Calculations on ilmenite nickel titanate (R-3) (uniaxial strain ε = +1.5% along [1-100]) with r2SCAN meta-GGA (remark: not the ground state; without LO-TO splitting) yield a highest zone-center phonon frequency of 691 cm⁻¹. Experiment gives unstrained NiTiO3 (R-3) a highest zone-centre phonon of 705 cm⁻¹ (powder, Raman spectroscopy).
Calculations on ScPb (Cmcm) with PET-OMAD-S (machine-learned potential) (remark: without LO-TO splitting) yield a highest zone-center phonon frequency of 200 cm⁻¹.
Calculations on CaRuAl$_{2}$ (P4/mmm) with PET-OMAD-S (machine-learned potential) (remark: without LO-TO splitting) yield a highest zone-center phonon frequency of 373 cm⁻¹.
Calculations on WNiCuAl (F-43m) with EAM (force field) (remark: without LO-TO splitting) yield a highest zone-center phonon frequency of 275 cm⁻¹.
With HSE06 hybrid DFT, we obtain for CaCu$_{4}$In (F-43m) (uniaxial strain ε = -1.5% along [001]) (remark: without LO-TO splitting) a highest zone-center phonon frequency of 237 cm⁻¹.
Calculations on aluminum phosphide (AlP) (P4$_{2}$/mnm) (-3% equibiaxial strain in (100)) with SG4 (remark: without LO-TO splitting) yield a highest zone-center phonon frequency of 475 cm⁻¹.
With r2SCAN meta-GGA, we obtain for Al$_{3}$B$_{3}$As$_{4}$Sb$_{2}$ (P3m1) ((0001) in-plane biaxial strain of +1.5%, no out-of-plane cell relaxation) (remark: without LO-TO splitting) a highest zone-center phonon frequency of 610 cm⁻¹.
With r2SCAN meta-GGA, we obtain for L12 MnPt3 (Pm-3m) (+1.6% biaxial strain in the (110) plane, other dimensions held) (remark: without LO-TO splitting) a highest zone-center phonon frequency of 196 cm⁻¹.
Calculations on CsCl-type potassium hydride (+2.4% equibiaxial strain in (001)) with HSE06 hybrid DFT (remark: without LO-TO splitting) yield a highest zone-center phonon frequency of 349 cm⁻¹.
Calculations on 1T-molybdenum ditelluride (at the lattice parameters of VTe$_{2}$) with BEEF-vdW (remark: doubtful: it relaxed to a cell whose proportions differ from the given one's by over 8%; without LO-TO splitting) yield a highest zone-center phonon frequency of 235 cm⁻¹. Measurements on unstrained MoTe2 (P63/mmc) find a highest zone-centre phonon of 290 cm⁻¹ (micro-Raman).
With r2SCAN meta-GGA, we obtain for ZrZnCu$_{4}$ (F-43m) (at the lattice parameters of ZrAuCu$_{4}$) (remark: without LO-TO splitting) a highest zone-center phonon frequency of 331 cm⁻¹.
With DFT (PBEsol), we obtain for CdZn5Se6 (P-4m2) (remark: without LO-TO splitting) a highest zone-center phonon frequency of 237 cm⁻¹.
With MACE-MPA-0 (machine-learned potential), we obtain for MgAl2TiO6 (R3) (-2.4% uniaxial strain along [0001]) (remark: without LO-TO splitting) a highest zone-center phonon frequency of 713 cm⁻¹.
Calculations on LaYCN$_{2}$O$_{2}$ (P3m1) (at a pressure of 20 GPa) with DFT (PBEsol) (remark: without LO-TO splitting) yield a highest zone-center phonon frequency of 2212 cm⁻¹.
Calculations on Ti4CAs2N (P-3m1) with PET-OMAD-S (machine-learned potential) (remark: without LO-TO splitting) yield a highest zone-center phonon frequency of 600 cm⁻¹.
With r2SCAN meta-GGA, we obtain for ZrVGa (P4/nmm) (remark: without LO-TO splitting) a highest zone-center phonon frequency of 270 cm⁻¹.
With DFT (PBEsol), we obtain for Zr$_{5}$Co (P4/mmm) (applied [100]–[001] shear of +3%) (remark: without LO-TO splitting) a highest zone-center phonon frequency of 208 cm⁻¹.
With DFT (PBEsol), we obtain for Cs$_{2}$CaCdP$_{2}$ (P-4m2) (remark: without LO-TO splitting) a highest zone-center phonon frequency of 284 cm⁻¹.
With DFT (PBEsol), we obtain for InGa$_{5}$Al$_{2}$Sb$_{8}$ (R3m) (remark: without LO-TO splitting) a highest zone-center phonon frequency of 319 cm⁻¹.
With PET-MAD-S 1.6 (machine-learned potential), we obtain for tungsten digermanide (WGe$_{2}$) (I4/mmm) (uniaxial strain ε = +1% along [110]) (remark: without LO-TO splitting) a highest zone-center phonon frequency of 263 cm⁻¹.
Calculations on Sn$_{2}$Ge$_{3}$S$_{2}$Se$_{3}$ (R3m) (at a pressure of 0.5 GPa) with PET-MAD-S 1.6 (machine-learned potential) (remark: without LO-TO splitting) yield a highest zone-center phonon frequency of 269 cm⁻¹.
With r2SCAN+D3(BJ), we obtain for Sn$_{3}$S$_{5}$Te (P31m) (remark: without LO-TO splitting) a highest zone-center phonon frequency of 325 cm⁻¹.
Calculations on Sn2Pb2CGe3 (Pmm2) with PET-OMat-S (machine-learned potential) (remark: without LO-TO splitting) yield a highest zone-center phonon frequency of 387 cm⁻¹.
Calculations on Nb8AsP7 (Cmm2) (+1.6% biaxial strain in the (010) plane) with r2SCAN meta-GGA (remark: without LO-TO splitting) yield a highest zone-center phonon frequency of 379 cm⁻¹.
Calculations on Y$_{2}$BiO$_{2}$ (I4/mmm) with SevenNet-l3i5 (machine-learned potential) (remark: without LO-TO splitting) yield a highest zone-center phonon frequency of 493 cm⁻¹.
With SevenNet-l3i5 (machine-learned potential), we obtain for K2NiF4-type Ba2RuO4 (I4/mmm) (remark: without LO-TO splitting) a highest zone-center phonon frequency of 428 cm⁻¹.
With PET-OMat-S+D3(BJ) (machine-learned potential), we obtain for BaCdPH (P6$_{3}$mc) (remark: without LO-TO splitting) a highest zone-center phonon frequency of 1192 cm⁻¹.
With MACE-MPA-0 (machine-learned potential), we obtain for SrNiSi (P4/nmm) (remark: without LO-TO splitting) a highest zone-center phonon frequency of 296 cm⁻¹.
Calculations on MoSi2-type Ti$_{2}$Pd with PET-OMat-S (machine-learned potential) (remark: without LO-TO splitting) yield a highest zone-center phonon frequency of 310 cm⁻¹.
With PET-MAD-S 1.6 (machine-learned potential), we obtain for VP2 (C2/m) (-1.6% uniaxial strain along [001]) (remark: without LO-TO splitting) a highest zone-center phonon frequency of 433 cm⁻¹.
Calculations on LaAu$_{2}$Ge$_{2}$ (I4/mmm) with HSEsol (remark: without LO-TO splitting) yield a highest zone-center phonon frequency of 261 cm⁻¹.
With DFT (PBEsol), we obtain for ScCuPtSn (F-43m) (remark: without LO-TO splitting) a highest zone-center phonon frequency of 221 cm⁻¹.